First-principles data

DFT (r2SCAN) run on Zr2NiPb [P21/m] (remark: without LO-TO splitting) finished: highest Γ-point phonon frequency = 198 cm^-1
MACE-MPA-0 (machine-learned potential) run on LiYTe₂ [#164] (remark: without LO-TO splitting) finished: highest Γ-point phonon frequency = 244 cm^-1
DFT-PBEsol run on copper thiophosphate [#121] (remark: without LO-TO splitting) finished: highest Γ-point phonon frequency = 458 cm^-1 [measured: Cu3PS4 (Pmn21): highest zone-centre phonon = 539 cm⁻¹ (298 K, A' mode, IR and Raman)]
DFT-PBEsol run on Sc₃AlSi₂ [#71], +1.12% shear deformation between [100] and [010] (remark: without LO-TO splitting) finished: highest Γ-point phonon frequency = 378 cm^-1
SG4 run on Rb₃CuI₂ [#71], (001)-plane biaxial strain: +0.5% (remark: without LO-TO splitting) finished: highest Γ-point phonon frequency = 74 cm^-1
DFT (LDA) run on CsCuC₂ [#123], cell parameters taken from RbCuC₂ (remark: without LO-TO splitting) finished: highest Γ-point phonon frequency = 1999 cm^-1 [measured: unstrained CsCuC2 (P42/mmc): highest zone-centre phonon = 1945 cm⁻¹ (powder, Raman)]
PET-OMAD-S (machine-learned potential) run on TiNi₂ [#227], -1.6% uniaxial strain parallel to [001] (remark: without LO-TO splitting) finished: highest Γ-point phonon frequency = 421 cm^-1
vdW-DF run on TeSe2 [C2] (remark: without LO-TO splitting) finished: highest Γ-point phonon frequency = 187 cm^-1
BEEF-vdW run on Pb2SnSSe2 [P-3m1], -2% biaxial strain in the (10-10) plane (remark: without LO-TO splitting) finished: highest Γ-point phonon frequency = 199 cm^-1
AM05 run on rocksalt aluminum nitride, (001)-plane biaxial strain: -2.4% (remark: without LO-TO splitting) finished: highest Γ-point phonon frequency = 567 cm^-1 [measured: AlN (F-43m): highest zone-centre phonon = 646 cm⁻¹ (film, infrared spectroscopic ellipsometry)]
MACE-MPA-0 (machine-learned potential) run on Ga₅As₂Sb₃ [#160] (remark: without LO-TO splitting) finished: highest Γ-point phonon frequency = 229 cm^-1
DFT-PBEsol run on MgLi₄P₂ [#136] (remark: without LO-TO splitting) finished: highest Γ-point phonon frequency = 563 cm^-1
GFN1-xTB (tight binding) run on B₄PAs₂Sb [#25] (remark: without LO-TO splitting) finished: highest Γ-point phonon frequency = 735 cm^-1
hybrid DFT (HSE06) run on RbLiWO4 [I-4], -1.2% uniaxial strain along [001] (remark: without LO-TO splitting) finished: highest Γ-point phonon frequency = 986 cm^-1
DFT (r2SCAN) run on Tl2HfBr6 [C2/m] (remark: without LO-TO splitting) finished: highest Γ-point phonon frequency = 204 cm^-1
DFT-PBEsol run on RuPt2Zn [P4/mmm] (remark: without LO-TO splitting) finished: highest Γ-point phonon frequency = 217 cm^-1